When Nb replacing Ta in trigonal TaWGe in #157 (1 in every 9 substituted) is calculated with optPBE-vdW, the density of states within about 0.4 eV of the Fermi energy is 0.430 states/eV per atom. We ran hybrid DFT (HSE06) on YPt2Al3 in P6/mmm and found that its density of states within about 0.4 eV of the Fermi energy is 0.314 states/eV per atom. When Mn replacing Co in tetragonal TiCoNiZn in #119 (1 in every 8 substituted) is calculated with HSE12, the density of states within about 0.4 eV of the Fermi energy is 0.278 states/eV per atom. We ran DFT (LDA) on orthorhombic TaNbMo2S8 in #25 and found that its density of states within about 0.4 eV of the Fermi energy is 0.371 states/eV per atom. We ran HISS on Hf replacing Pu in cubic PuZn2 in #227 (1 in every 8 substituted) and found that its density of states within about 0.4 eV of the Fermi energy is 0.490 states/eV per atom, its spin polarization near EF is 20.09 %, its total spin moment per cell is 39.32 μB and its largest local spin magnetic moment μ_spin is 5.364 μB. When Sn replacing In in tetragonal Au2Zn2In in #139 (1 in every 5 substituted) is calculated with WC, the density of states within about 0.4 eV of the Fermi energy is 0.304 states/eV per atom. We ran TASK on Sr3Ta4O12 in Im-3 (remark: doubtful) and found that its density of states within about 0.4 eV of the Fermi energy is 0.158 states/eV per atom. When hexagonal Zr6ZnBi2 in #189 is calculated with optB88-vdW, the density of states within about 0.4 eV of the Fermi energy is 0.768 states/eV per atom. We ran DFT-PBEsol on Mn substituting for Mg in MgTb in Pm-3m (6.25% Mn) and found that its density of states within about 0.4 eV of the Fermi energy is 3.803 states/eV per atom, its spin polarization near EF is -75.18 %, its total spin moment per cell is 100.8 μB and its largest local spin magnetic moment μ_spin is 5.974 μB. When Sc substituting for Ti in Ti3Ir2Sn3 in P-62m (1 in 9) is calculated with HISS, the density of states within about 0.4 eV of the Fermi energy is 0.472 states/eV per atom. We ran DFT (r2SCAN) on Cd replacing Ti in tetragonal TiPd2 in #139 (11.1% Cd doping) and found that its density of states within about 0.4 eV of the Fermi energy is 0.590 states/eV per atom. We ran HSE12s on monoclinic La3IrPt2 in #12 and found that its density of states within about 0.4 eV of the Fermi energy is 0.502 states/eV per atom. When a neutral vacancy on the Ru sublattice (next to 1 Co, 5 Ru, 4 Ta and 4 Ti) in tetragonal Ti3TaRu3Co in #99 (simulation box of 32 atoms) is calculated with DFT (r2SCAN), the density of states within about 0.4 eV of the Fermi energy is 0.443 states/eV per atom, the spin polarization near EF is 31.28 %, the total spin moment per cell is 6.178 μB and the largest local spin magnetic moment μ_spin is 1.619 μB. When InBi4Se7 in P-3m1 is calculated with rVV10 (remark: doubtful: the average over energy may be far from the value at the Fermi level itself, and can even change the other way), the density of states within about 0.4 eV of the Fermi energy is 0.244 states/eV per atom. We ran DFT (LDA) on a neutral vacancy on the vanadium sublattice (site 1 of 5) in orthorhombic V12MnAl3 in #47 (simulation box of 32 atoms) and found that its density of states within about 0.4 eV of the Fermi energy is 1.237 states/eV per atom. We ran DFT-PBEsol on neutral Si on the Pt site (5-fold site) in tetragonal Sc2Pt3CuSi4 in #115 (simulation box of 40 atoms) and found that its density of states within about 0.4 eV of the Fermi energy is 0.385 states/eV per atom. We ran DFT (r2SCAN) on a neutral In self-interstitial in trigonal In2GaTe3 in #164 (simulation box of 24 atoms) and found that its density of states within about 0.4 eV of the Fermi energy is 0.403 states/eV per atom. We ran rVV10 on tetragonal Mg2Sc3Ag in #123 and found that its density of states within about 0.4 eV of the Fermi energy is 1.130 states/eV per atom. We ran SOGGA11 on monoclinic Pt11In5 in #10 and found that its density of states within about 0.4 eV of the Fermi energy is 0.432 states/eV per atom. When RhCuZn6 in Pmm2 is calculated with r²SCAN+SOC, the density of states within about 0.4 eV of the Fermi energy is 0.283 states/eV per atom. We ran hybrid DFT (HSE06) on a neutral vacancy on the Au sublattice in orthorhombic Ba2AuZn3 in #69 (simulation box of 36 atoms) and found that its density of states within about 0.4 eV of the Fermi energy is 0.625 states/eV per atom. When a neutral vacancy on the Si sublattice (next to 3 Si and 1 Sn) in rhombohedral Sn6GeSi3 in #160 (simulation box of 30 atoms) is calculated with vdW-DF2, the density of states within about 0.4 eV of the Fermi energy is 0.265 states/eV per atom. When L12 FePd3 in Pm-3m is calculated with hybrid DFT (HSE06), the density of states within about 0.4 eV of the Fermi energy is 0.400 states/eV per atom, the spin polarization near EF is -30.03 % and the largest local spin magnetic moment μ_spin is 3.847 μB. Measurements on it find an ordered moment of 3 μB (for Fe, neutron diffraction). We ran SG4 on a neutral N vacancy (site 2 of 3) in Hf2MoN3 in P-6m2 (48-atom cell) and found that its density of states within about 0.4 eV of the Fermi energy is 0.501 states/eV per atom. We ran DFT-PBEsol on neutral Sn on the Cu site (site 1 of 2) in orthorhombic AgCu4AuSn2 in #38 (simulation box of 32 atoms) and found that its density of states within about 0.4 eV of the Fermi energy is 0.270 states/eV per atom. We ran AM05 on Ru replacing Fe in hexagonal NbFeB4 in #191 (1 in every 4 substituted) and found that its density of states within about 0.4 eV of the Fermi energy is 0.366 states/eV per atom. We ran r²SCAN+rVV10 on monoclinic FrPbSb in #12 and found that its density of states within about 0.4 eV of the Fermi energy is 0.184 states/eV per atom. We ran hybrid DFT (HSE06) on Ge replacing In in tetragonal Ca2Cu3InGa4 in #115 (1 in every 4 substituted) and found that its density of states within about 0.4 eV of the Fermi energy is 0.315 states/eV per atom. We ran DFT (r2SCAN) on neutral Sb on the Ca site in monoclinic Ca2Pd3Sb2 in #12 (simulation box of 28 atoms) and found that its density of states within about 0.4 eV of the Fermi energy is 0.371 states/eV per atom. We ran optB86b-vdW on TaVSi in P4/nmm and found that its density of states within about 0.4 eV of the Fermi energy is 0.562 states/eV per atom. We ran DFT-PBEsol on monoclinic Zn3CuSn3SiP8 in #5 and found that its density of states within about 0.4 eV of the Fermi energy is 0.226 states/eV per atom and its alloy formation enthalpy from the C2 parent compounds Zn4Sn3SiP8 and Cu4Sn3SiP8 is 4.819 meV/atom. When NbPtB in Cmcm is calculated with hybrid DFT (HSE06), the density of states within about 0.4 eV of the Fermi energy is 0.294 states/eV per atom.